| Formula | Space group | System | Method | Remark | Result | lab value |
|---|---|---|---|---|---|---|
| V5Cu(010) slab | Cmmm | 6.0 Å film | DFT (r2SCAN) | - | density of states within about 0.2 eV of the Fermi level 1.840 states/eV per atom | - |
| TiSi2C3 | P3m1 | - | DFT (PBEsol) | without LO-TO splitting | highest zone-center phonon frequency 817 cm-1 | - |
| MgSnGe2O6 | R3 | 2D form, 1 layer | hybrid DFT (HSE06) | doubtful | electron affinity 1.9 eV | - |
| In2Ga2BAs5(100) slab | I-4m2 | 4.0 Å film | r2SCAN+D3(BJ) | - | ionization energy 4.8 eV | - |
| Ca2PF | Pmmn | (010) surface, 6.4 Å film | DFT (r2SCAN) | - | mean distance to the nearest neighbour 2.554 Å; distance between the film's outermost nuclei 4.545 Å; shortest distance between two atoms 2.275 Å | - |
| Rb2TaF2Br4 | C2/m | (110) surface, 11.9 Å film | vdW-DF2 | - | work function 3.7 eV | - |
| MnTe2 | Cmcm | - | rVV10 | - | density of states within about 0.4 eV of the Fermi level 0.328 states/eV per atom; largest spin moment on one atom 3.135 μB | MnTe2 (Pa-3): ordered moment 4.28 μB (for Mn, 4 K, neutron diffraction) |
| SnGe2Se6 | C2/c | - | hybrid DFT (HSE06) | - | lattice constant a 13.61 Å; lattice constant b 13.74 Å; lattice constant c 6.325 Å; density 4.586 g/cm³; mean distance to the nearest neighbour 2.379 Å; β of the conventional cell 115.4 ° | - |
| Sr2Rh3Sn | R-3m | Na_Sr defect, 1 in 8 | r2SCAN+SOC | - | density of states within about 0.4 eV of the Fermi level 0.619 states/eV per atom | - |
| Ti6VRh5(010) slab | Cmmm | 19.3 Å film | GAM | - | density of states within about 0.2 eV of the Fermi level 0.880 states/eV per atom | - |
| Ga5Al3N6As2 | P3m1 | neutral V_As defect (next to 4 Ga), 48-atom cell | r2SCAN+SOC | - | density of states within about 0.4 eV of the Fermi level 0.079 states/eV per atom | - |
| SrMg7Al5 | Cm | neutral V_Mg defect (next to 5 Al, 5 Mg and 2 Sr), 26-atom cell, from the pure elements | hybrid DFT (HSE06) | doubtful: it includes the strain energy of another functional's geometry | formation energy 0.8 eV | - |
| SrSbO2Cl | P21/m | (010) surface, 12.5 Å film | r2SCAN+rVV10 | - | ionization energy 5.5 eV | - |
| Mg3Au2Zn4 | C2/m | Li_Zn defect (next to 2 Au, 6 Mg and 2 Zn), 1 in 16 | r2SCAN+SOC | - | density of states within about 0.4 eV of the Fermi level 0.287 states/eV per atom | - |
| Li2TlAsI6 | R-3 | - | DFT (PBEsol) | - | formation energy -0.9 eV/atom | - |
| Cs2Au2SnS4 | C2/c | Ga_Sn defect, 1 in 4 | DFT (PBEsol) | doubtful: this method may have relaxed the cell to another structure than the given one | largest spin moment on one atom 0.100 μB | - |
| Hf6C3N2O | C2/m | - | DFT (PBEsol) | - | formation energy -1.6 eV/atom | - |
| Ti2MnTe6 | - | neutral Mn_Te defect (next to 2 Mn and 1 Ti) in a sheet, 27-atom cell | DFT (PBEsol) | - | density of states within about 0.4 eV of the Fermi level 0.619 states/eV per atom; spin polarisation near the Fermi level -21.77 %; net spin moment of the cell 10.72 μB; largest spin moment on one atom 3.475 μB | - |
| Cs3RbLi2Sb2 | Pm | - | DFT (r2SCAN) | - | formation energy -0.6 eV/atom | - |
| Lu2TaNbO8 | P2 | - | MACE-MPA-0 (machine-learned potential) | - | transverse speed of sound in a polycrystal 2.505 km/s; elastic Debye temperature 362.5 K | - |
| CaV2Ga4(101) slab | I4/mmm | 8.1 Å film | r2SCAN+SOC | - | work function 4.7 eV | - |
| BaCrS2 | P4/nmm | Fe_Cr defect, 1 in 8 | DFT (PBEsol) | - | calculated gap between filled and empty levels 0.000 eV | - |
| Cu4Ga3AlO8 | P2/m | Ag_Cu defect (site 1 of 2), 1 in 8 | DFT (r2SCAN) | - | lattice constant a 5.096 Å; lattice constant b 2.938 Å; lattice constant c 11.52 Å; mean distance from the doped site to its 2 nearest neighbours 2.024 Å; change in volume per atom 1.285 % | - |
| Sc4Pd4SnPb | P4/m | - | DFT (LDA) | doubtful: it includes the strain energy of another functional's geometry | energy of mixing from Sc2Pd2Sn and Sc2Pd2Pb in the P4/mbm structure -0.473 meV/atom | - |